Calculated properties

HSEsol run on iridarsenite (IrAs2) finished: computed minimum vertical band gap = 1.600 eV
DFT (LDA) run on 3R-MoSSe, sheet, 1 layer finished: computed minimum vertical band gap = 1.676 eV
HSEsol run on vacancy-ordered double perovskite PdRb2Cl6 [Fm-3m] finished: computed minimum vertical band gap = 2.337 eV
DFT-PBE run on Al2PAs(11-20) surface [R3m], 4.0 Å film finished: computed minimum vertical band gap = 2.204 eV
r2SCAN+D3(BJ) run on SrCl2 [Pnnm], (010) surface, 6.6 Å film finished: computed minimum vertical band gap = 5.908 eV [expt.: bulk SrCl2 (Fm-3m): band gap = 7.5 eV]
HSE06@PBE run on ZrSSe [P3m1], sheet, 5 layers (remark: doubtful: differences from other cells or methods may come from unequal k-meshes, smearings or other settings) finished: computed minimum vertical band gap = 2.102 eV
DFT-HSE06 run on PbSbO2Br(100) surface [I4mm], 3.9 Å film finished: computed minimum vertical band gap = 3.517 eV [expt.: bulk PbSbO2Br (alloy, I4/mmm): band gap = 2.67 eV (UV/Vis diffuse reflectance)]
GLLB-SC run on beta-Ge3N4 [P63/m], (0001) surface, 6.2 Å film finished: computed minimum vertical band gap = 2.756 eV
HSE06@PBE run on AlGa3PAs3(010) surface [Cm], 4.0 Å film finished: computed minimum vertical band gap = 2.615 eV
vdW-DF2 run on ZrGeTe4 [Cmc2_1] finished: computed minimum vertical band gap = 0.311 eV
HSE06@PBE run on HfSnO4 [P2/c], (001) surface, 5.3 Å film finished: computed minimum vertical band gap = 3.720 eV
HSE06@PBE run on magnesium zinc sulfide (MgZn4S5) [Imm2] finished: computed minimum vertical band gap = 3.480 eV